First-principles data

Within LDA, orthorhombic GeH3Cl (Cmc21) (at 4 gigapascals) is found to have a volume of 12 Å³/atom.
Within HSE06, GdSH (P4/nmm) (at 2 GPa) is found to have a calculated band gap of 0.2 eV.
tetragonal NiCo3 (P4/mmm) was studied in PBEsol, where its volume equals 10 Å³/atom.
Within PET-MAD-S 1.6 (machine-learned potential), rhombohedral SnCu6 (R-3m) is found to have a volume of 13 Å³/atom.
hexagonal BiPd2Te (P-6m2) was studied in HSE06, where its elastic constant C13 equals 75.51 GPa, its elastic constant C33 equals 159.0 GPa, its elastic constant C44 equals 30.57 GPa, its Poisson's ratio (Hill average) equals 0.385, its longitudinal speed of sound in a polycrystal equals 3.650 km/s and its transverse speed of sound in a polycrystal equals 1.578 km/s.
Within BLYP, monoclinic InScO3 (P2/m) (remark: doubtful) is found to have a hole mass (harmonic mean over directions) of 2.430 m_e.
Within rSCAN, trigonal Sn2PdCo (P-3m1) is found to have a density of states within about 0.2 eV of the Fermi level of 0.538 states/eV per atom and a mean Fermi velocity of 6.665 10⁵ m/s.
tetragonal Rh3Mn2In (P4/mmm) (uniaxial strain ε = -0.8% along [001]) was studied in BLYP, where its net moment equals 1.4 μB/atom.
orthorhombic SnAuNi2 (Amm2) was studied in SevenNet-0 (machine-learned potential) (remark: doubtful: it relaxed to a cell whose proportions differ from the given one's by over 8%), where its lowest optical phonon at the zone centre (negative if imaginary) equals 31.88 cm⁻¹.
tetragonal Au4Pt2Ca (I4/mmm) (uniaxial strain ε = +2.4% along [110]) was studied in r2SCAN, where its density of states within about 0.2 eV of the Fermi level equals 0.384 states/eV per atom, its energy relative to the unstrained cell equals 4.921 meV/atom and its uniaxial stress, positive in tension equals 3.422 GPa.
Within PET-OMAD-S (machine-learned potential), trigonal Al2MoTi3 (P-3m1) (uniaxial strain ε = +0.75% along [0001]) is found to have a volume of 16 Å³/atom.
orthorhombic Al3NAs2 (Imm2) was studied in WC, where its density of states within about 0.2 eV of the Fermi level equals 0.035 states/eV per atom.
tetragonal NbHfPb2O6 (I4/mmm) was studied in PBEsol, where its density of states within about 0.4 eV of the Fermi level equals 0.376 states/eV per atom.
Within HSE06, cubic IrCr2 (Fd-3m) is found to have a calculated band gap of 0.0 eV.
Al3Cu7 (Cm) (on the lattice of Ni3Cu7) was studied in r2SCAN, where its density of states within about 0.2 eV of the Fermi level equals 0.278 states/eV per atom.
As measured, unstrained CuSiO3 (dehydrated dioptase, R-3) has a band gap of 3.52 eV (powder, 300 K, UV-VIS reflectance). orthorhombic CuSiO3 (Pmma) ((001) biaxial strain, ε = -2.4%) was studied in PBEsol+DMFT (remark: not the ground state), where its calculated band gap equals 3.8 eV.